Calculated properties

(11-20)-oriented WC-type molybdenum monophosphide surface, film thickness 4.8 Å / PBEsol / work function 4.79 eV
TiSnS2Se2 (C2/m, #12) / optB88-vdW / density of states within about 0.2 eV of the Fermi level 0.291 states/eV per atom
In2SeS (R3m, #160), freestanding sheet, 3-layer slab / HSE06 / calculated band gap 1.81 eV
NiAs-type nickel bismuthide, Sb incorporated on the Bi sublattice (Sb_Bi), x_Sb = 12.5% / PBEsol / density of states within about 0.4 eV of the Fermi level 0.616 states/eV per atom
zirconium titanate (Pmc21, #26), neutral Ti interstitial (Ti_i), 24-atom supercell / PBEsol / net spin moment of the cell 2 μB / largest spin moment on one atom 0.631 μB
ScInAlN3 (Cc, #9) / PET-OMAD-S (machine-learned potential) / volume 13.2 Å³ per atom
TiSnSi2S8 (P-42m, #111) / PBE0 / calculated band gap 1.82 eV
(11-20)-oriented CaGaGeH surface (P3m1, #156), film thickness 8.3 Å / r2SCAN / distance between the film's outermost nuclei 8.407 Å / shortest distance between two atoms 1.630 Å
Cu2InAlO4 (P-3m1, #164), neutral In-site vacancy (V_In), 32-atom supercell / PBEsol / calculated widest gap near the Fermi level 1.173 eV / calculated gap between filled and empty levels 0.000 eV
ScInN2 (P4/mmm, #123) / PET-OMAD-S (machine-learned potential) / elastic Debye temperature 609.4 K
Li2TaSbO6 (R3), Ti substituting for Ta, 1 in 4 / PBEsol / net spin moment of the cell 0.999 μB / largest spin moment on one atom 0.139 μB
PtAg3 (Pm-3m, #221) / PBE / density of states within about 0.2 eV of the Fermi level 0.329 states/eV per atom / mean Fermi velocity 8.629 10⁵ m/s
Ba2ZrTiO6 (Fm-3m, #225), Pb incorporated on the Ba sublattice (Pb_Ba), 1 of 8 replaced / PBEsol (remark: doubtful: it includes the strain energy of another functional's geometry) / substitution energy 4.30 eV
demicheleite-(I) (BiSI) (Pnma) / PBEsol+D3(BJ) (remark: doubtful: it relaxed to a cell whose proportions differ from the given one's by over 8%) / calculated widest gap near the Fermi level 1.398 eV / calculated gap between filled and empty levels 1.398 eV [observed: band gap = 1.59 eV]
Al3P2As (Imm2, #44) / PW91 / calculated smallest direct gap 1.642 eV
silver indium disulfide (Fdd2, #43), Zn incorporated on the Ag sublattice (Zn_Ag), -1% biaxial strain in the (110) plane, 1/8 doping / PBEsol / substitution energy -0.29 eV
TiIrO4 (Cmmm, #65) / r2SCAN / energy of formation -2.07 eV per atom
MnFeNi (I4mm), (100) surface, 3.6 Å film / MEAM (force field) / surface energy 1.97 J/m²
GeS2, sheet / PBE / calculated widest gap near the Fermi level 1.354 eV / calculated gap between filled and empty levels 1.354 eV
(110)-oriented L10 NiFe surface, film thickness 8.7 Å / LDA / net moment 1.62 μB per atom
SnGeHf2O6, Nb incorporated on the Hf sublattice (Nb_Hf) in a sheet, 1 of 6 replaced / r2SCAN / lattice constant a 5.300 Å / height between the outermost atoms 4.274 Å / mean distance from the doped site to its 6 nearest neighbours 2.056 Å / change in area per atom -0.918 %
In (Im-3m), (110) surface, 10.5 Å film / r2SCAN / surface energy 0.35 J/m² [observed: In (I4/mmm): mean surface energy = 0.63 J/m² (generally measured just below melting point)]
Cu6In3Al2GaO12 (P-31m, #162) / MACE-MPA-0 (machine-learned potential) / shear modulus (Hill average) 43.43 GPa / Young's modulus (Hill average) 117.1 GPa / highest zone-centre vibration of the computed cell 690.1 cm⁻¹ / energy of mixing from Cu2InGaO4 and Cu2InAlO4 in the P-3m1 structure 1.199 meV/atom
GaAlPSb (P3m1, #156) / HSE06+D3(BJ) (remark: doubtful: the step to a band edge, which was taken from another method's bands, may not hold here) / calculated band gap 0.00 eV
(11-20)-oriented PbSnSSe surface (R3m, #160), film thickness 8.4 Å / PBE0@PBE / ionization potential 5.07 eV
Si4GeSn3 (P2), neutral Ge vacancy, 32-atom cell / r2SCAN / mean outward shift of the defect site's first shell of neighbours -0.289 Å / largest shift of a host atom 0.625 Å
Hf2GeSiO8 (Pm, #6) / PBE / energy of formation -2.72 eV per atom
(100)-oriented SrCaTi2O6 surface (I-42m, #121), film thickness 8.1 Å / PBE (remark: doubtful: it includes the strain energy of another functional's geometry) / surface energy 0.94 J/m²
(10-10)-oriented SrCa2F6 surface (P-3m1, #164), film thickness 6.8 Å / PBEsol / electron affinity 1.51 eV
Sc2B2S5O (C2) / MACE-MPA-0 (machine-learned potential) / bulk modulus 68 GPa
CsCuCl2Br (Cmcm), (100) surface, 7.2 Å film / PBEsol / electron affinity 5.18 eV
Ba2S3 (I41md), (110) surface, 6.5 Å film / PBE+D3(BJ) / ionization potential 4.00 eV